{"compound": "GaInAsP", "space_group": "No. 115", "system": "ε_[001] = +0.75%, uniaxial", "method": "HSE06", "a-axis length [angstrom]": 4.074, "lattice parameter c [angstrom]": 11.72, "mass per unit volume [g/cm3]": 4.960, "avg. NN distance rNN [angstrom]": 2.481, "minimum first-shell coordination distance d_min of P [angstrom]": 2.418, "maximum distance from P to its first-shell neighbors [angstrom]": 2.549}
{"compound": "Ga3Al2N4P", "space_group": "Cm", "system": "+1% biaxial strain in the (010) plane", "method": "r2SCAN", "a-axis length [angstrom]": 10.97, "unit cell dimension b [angstrom]": 3.270, "lattice parameter c [angstrom]": 8.126, "mass per unit volume [g/cm3]": 4.622, "avg. NN distance rNN [angstrom]": 1.978, "minimum first-shell coordination distance d_min of P [angstrom]": 2.244}
{"compound": "BaSeI", "space_group": "C2/m", "method": "HSE06", "a-axis length [angstrom]": 8.412, "unit cell dimension b [angstrom]": 6.277, "lattice parameter c [angstrom]": 9.155, "mass per unit volume [g/cm3]": 4.732, "avg. NN distance rNN [angstrom]": 3.059, "average distance from Se to the nearest atom [angstrom]": 2.375}
{"compound": "Li3Tl2Br5", "space_group": "C2/m", "system": "+1% biaxial strain in the (001) plane", "method": "r2SCAN", "a-axis length [angstrom]": 14.77, "unit cell dimension b [angstrom]": 4.261, "lattice parameter c [angstrom]": 10.10, "mass per unit volume [g/cm3]": 4.894, "avg. NN distance rNN [angstrom]": 2.707, "minimum first-shell coordination distance d_min of Br [angstrom]": 2.511}
{"compound": "gold aluminum selenide AuAlSe₂", "space_group": "No. 12", "method": "PBEsol", "a-axis length [angstrom]": 6.466, "unit cell dimension b [angstrom]": 3.730, "lattice parameter c [angstrom]": 7.783, "mass per unit volume [g/cm3]": 7.028, "avg. NN distance rNN [angstrom]": 2.434, "average distance from Al to its 6 nearest neighbors [angstrom]": 2.538}
{"compound": "TaNbWMo intermetallic", "space_group": "No. 139", "system": "biaxially strained by -1.5% in the (001) plane", "method": "r2SCAN", "a-axis length [angstrom]": 4.487, "lattice parameter c [angstrom]": 13.07, "mass per unit volume [g/cm3]": 13.97, "avg. NN distance rNN [angstrom]": 2.770, "minimum first-shell coordination distance d_min of W [angstrom]": 2.776, "maximum distance from W to its first-shell neighbors [angstrom]": 2.786, "experimental value": "unstrained TaNbWMo (bcc, Im-3m): density 13.7 g/cm³"}
{"compound": "vacancy-ordered double perovskite cesium hexachlorogermanate", "method": "HSE06", "a-axis length [angstrom]": 10.49, "mass per unit volume [g/cm3]": 3.174, "avg. NN distance rNN [angstrom]": 2.620, "experimental value": "a = 10.21 Å, density 3.45 g/cm³ ((NH4)2PtCl6 type, single crystal)"}
{"compound": "GeSi3C6", "space_group": "Cm", "system": "at 10 GPa", "method": "r2SCAN", "a-axis length [angstrom]": 16.55, "unit cell dimension b [angstrom]": 2.779, "lattice parameter c [angstrom]": 4.195, "mass per unit volume [g/cm3]": 4.064, "avg. NN distance rNN [angstrom]": 1.695, "minimum first-shell coordination distance d_min of Si [angstrom]": 1.813}
{"compound": "Zr₂La₂O₅Te₂", "space_group": "No. 139", "method": "HSE06", "a-axis length [angstrom]": 4.095, "lattice parameter c [angstrom]": 27.57, "mass per unit volume [g/cm3]": 5.716, "avg. NN distance rNN [angstrom]": 2.349, "minimum first-shell coordination distance d_min of Zr [angstrom]": 1.941, "maximum distance from Zr to its first-shell neighbors [angstrom]": 2.107}
{"compound": "NiAs-type SnIr", "system": "at 6 gigapascals", "method": "r2SCAN", "a-axis length [angstrom]": 3.940, "lattice parameter c [angstrom]": 5.592, "mass per unit volume [g/cm3]": 13.74, "avg. NN distance rNN [angstrom]": 2.670, "minimum first-shell coordination distance d_min of Sn [angstrom]": 2.670, "maximum distance from Sn to its first-shell neighbors [angstrom]": 2.670, "experimental value": "SnIr (B8_1, P63/mmc) at ambient pressure: a = 3.98 Å"}
{"compound": "HgCd₄STe₄", "space_group": "No. 160", "method": "r2SCAN", "a-axis length [angstrom]": 4.547, "lattice parameter c [angstrom]": 55.64, "mass per unit volume [g/cm3]": 5.964, "avg. NN distance rNN [angstrom]": 2.750}
{"compound": "Ga2AlAsSb2", "space_group": "I-4m2", "system": "-3% uniaxial strain along [110]", "method": "PBEsol", "a-axis length [angstrom]": 5.247, "lattice parameter c [angstrom]": 9.167, "mass per unit volume [g/cm3]": 6.382, "avg. NN distance rNN [angstrom]": 2.703, "minimum first-shell coordination distance d_min of Ga [angstrom]": 2.687, "maximum distance from Ga to its first-shell neighbors [angstrom]": 2.870}
{"compound": "WMo2S2Se4", "space_group": "Cm", "system": "-1.2% uniaxial strain along [010]", "method": "r²SCAN+D3(BJ)", "a-axis length [angstrom]": 15.93, "unit cell dimension b [angstrom]": 3.222, "lattice parameter c [angstrom]": 7.459, "mass per unit volume [g/cm3]": 7.142, "avg. NN distance rNN [angstrom]": 2.462, "minimum first-shell coordination distance d_min of Se [angstrom]": 2.510}
{"compound": "LaPtI", "space_group": "P-3m1", "system": "+2.25% biaxial strain in the (0001) plane", "method": "HSE06+D3", "a-axis length [angstrom]": 4.495, "lattice parameter c [angstrom]": 11.42, "mass per unit volume [g/cm3]": 7.661, "avg. NN distance rNN [angstrom]": 3.013, "minimum first-shell coordination distance d_min of Pt [angstrom]": 2.700, "maximum distance from Pt to its first-shell neighbors [angstrom]": 3.006}
{"compound": "anatase-type SnO2", "space_group": "I41/amd", "method": "HSE06", "a-axis length [angstrom]": 3.988, "lattice parameter c [angstrom]": 10.21, "mass per unit volume [g/cm3]": 6.167, "avg. NN distance rNN [angstrom]": 2.051, "average distance from Sn to its 6 nearest neighbors [angstrom]": 2.058, "experimental value": "SnO2 (tetragonal, P42/mnm): density 6950 kg/m³ (293 K)"}
{"compound": "sodium calcium phosphide NaCaP", "space_group": "No. 216", "method": "r2SCAN", "a-axis length [angstrom]": 6.759, "mass per unit volume [g/cm3]": 2.023, "avg. NN distance rNN [angstrom]": 2.927, "average distance from P to its 8 nearest neighbors [angstrom]": 2.927}
{"compound": "Sn2PbGeSe2Te2", "space_group": "Pm", "method": "r²SCAN+rVV10", "a-axis length [angstrom]": 4.674, "unit cell dimension b [angstrom]": 4.246, "lattice parameter c [angstrom]": 11.79, "mass per unit volume [g/cm3]": 6.602, "avg. NN distance rNN [angstrom]": 2.759, "cell angle beta (conventional cell) [deg]": 90.34}
{"compound": "Zn₂Cd₃Se₄Te", "space_group": "No. 8", "system": "at 6 gigapascals", "method": "HSE06", "a-axis length [angstrom]": 21.43, "unit cell dimension b [angstrom]": 4.137, "lattice parameter c [angstrom]": 5.900, "mass per unit volume [g/cm3]": 6.013, "avg. NN distance rNN [angstrom]": 2.473, "minimum first-shell coordination distance d_min of Se [angstrom]": 2.400}
{"compound": "half-Heusler TiIrAs", "space_group": "F-43m", "method": "r2SCAN", "a-axis length [angstrom]": 5.905, "mass per unit volume [g/cm3]": 10.16, "avg. NN distance rNN [angstrom]": 2.557}
{"compound": "magnesium cadmium telluride MgCdTe₂", "space_group": "No. 26", "method": "r2SCAN", "a-axis length [angstrom]": 4.612, "unit cell dimension b [angstrom]": 7.953, "lattice parameter c [angstrom]": 7.532, "mass per unit volume [g/cm3]": 4.711, "avg. NN distance rNN [angstrom]": 2.808, "average distance from Mg to its 4 nearest neighbors [angstrom]": 2.798}
{"compound": "body-centered cubic sulphur hexafluoride", "system": "at 8 gigapascals", "method": "HSE06+D3", "a-axis length [angstrom]": 5.328, "mass per unit volume [g/cm3]": 3.206, "avg. NN distance rNN [angstrom]": 1.549, "minimum first-shell coordination distance d_min of S [angstrom]": 1.549, "maximum distance from S to its first-shell neighbors [angstrom]": 1.549, "experimental value": "SF6 (Im-3m) at ambient pressure: a = 5.89 Å (190 K, neutron powder diffraction); SF6 (phase not stated) at ambient pressure: density 2.51 g/cm³ (solid)"}
{"compound": "sodium lithium zirconium oxide Na₂Li₂ZrO₄", "space_group": "No. 12", "method": "r2SCAN", "a-axis length [angstrom]": 10.95, "unit cell dimension b [angstrom]": 3.224, "lattice parameter c [angstrom]": 7.769, "mass per unit volume [g/cm3]": 3.296, "avg. NN distance rNN [angstrom]": 2.046, "cell angle beta (conventional cell) [deg]": 127.8}
{"compound": "strontium silver oxide SrAgO₂", "space_group": "No. 12", "system": "ε_[001] = +2.4%, uniaxial", "method": "r2SCAN", "a-axis length [angstrom]": 7.153, "unit cell dimension b [angstrom]": 9.489, "lattice parameter c [angstrom]": 3.673, "mass per unit volume [g/cm3]": 6.062, "avg. NN distance rNN [angstrom]": 2.173, "minimum first-shell coordination distance d_min of Ag [angstrom]": 2.054}
{"compound": "hafnium titanium silicide HfTiSi", "space_group": "No. 129", "method": "r2SCAN", "a-axis length [angstrom]": 3.760, "lattice parameter c [angstrom]": 7.260, "mass per unit volume [g/cm3]": 8.232, "avg. NN distance rNN [angstrom]": 2.692, "minimum first-shell coordination distance d_min of Hf [angstrom]": 2.753, "maximum distance from Hf to its first-shell neighbors [angstrom]": 2.772}
{"compound": "BaRh2GeP", "space_group": "Fmm2", "method": "r2SCAN", "a-axis length [angstrom]": 5.678, "unit cell dimension b [angstrom]": 5.680, "lattice parameter c [angstrom]": 12.93, "mass per unit volume [g/cm3]": 7.115, "avg. NN distance rNN [angstrom]": 2.563, "average distance from P to its 4 nearest neighbors [angstrom]": 2.312}
{"compound": "Sn₂Pb₄SeTe₅", "space_group": "No. 156", "method": "PBEsol", "a-axis length [angstrom]": 4.478, "lattice parameter c [angstrom]": 21.95, "mass per unit volume [g/cm3]": 7.770, "avg. NN distance rNN [angstrom]": 3.144}
{"compound": "La2Rh", "space_group": "R-3m", "method": "PBEsol", "a-axis length [angstrom]": 4.242, "lattice parameter c [angstrom]": 16.97, "mass per unit volume [g/cm3]": 7.170, "avg. NN distance rNN [angstrom]": 2.844}
{"compound": "beta-gallium(II) selenide", "space_group": "No. 194", "system": "at 2 gigapascals", "method": "r²SCAN+D3(BJ)", "a-axis length [angstrom]": 3.714, "lattice parameter c [angstrom]": 15.55, "mass per unit volume [g/cm3]": 5.315, "avg. NN distance rNN [angstrom]": 2.424, "minimum first-shell coordination distance d_min of Ga [angstrom]": 2.410, "maximum distance from Ga to its first-shell neighbors [angstrom]": 2.439, "experimental value": "GaSe (hexagonal, P63/mmc) at ambient pressure: density 5.03 g/cm³; GaSe (β (GaS type), P63/mmc) at ambient pressure: a = 3.755 Å (β assignment uncertain)"}
{"compound": "CdGeAsSb", "space_group": "No. 9", "system": "biaxially strained by -1% in the (100) plane", "method": "PBEsol", "a-axis length [angstrom]": 8.719, "unit cell dimension b [angstrom]": 8.616, "lattice parameter c [angstrom]": 7.171, "mass per unit volume [g/cm3]": 5.767, "avg. NN distance rNN [angstrom]": 2.533, "minimum first-shell coordination distance d_min of Ge [angstrom]": 2.446}
{"compound": "samarium nickel phosphide SmNi₂P₂", "space_group": "No. 69", "method": "PBEsol", "a-axis length [angstrom]": 5.469, "unit cell dimension b [angstrom]": 5.475, "lattice parameter c [angstrom]": 9.395, "mass per unit volume [g/cm3]": 7.785, "avg. NN distance rNN [angstrom]": 2.404}
{"compound": "B₂NP", "space_group": "No. 26", "system": "biaxially strained by +1.2% in the (001) plane", "method": "r2SCAN", "a-axis length [angstrom]": 2.919, "unit cell dimension b [angstrom]": 5.091, "lattice parameter c [angstrom]": 4.776, "mass per unit volume [g/cm3]": 3.116, "avg. NN distance rNN [angstrom]": 1.712, "minimum first-shell coordination distance d_min of P [angstrom]": 1.913}
{"compound": "ZrNbV₄ intermetallic", "space_group": "No. 216", "method": "r2SCAN", "a-axis length [angstrom]": 7.226, "mass per unit volume [g/cm3]": 6.830, "avg. NN distance rNN [angstrom]": 2.698}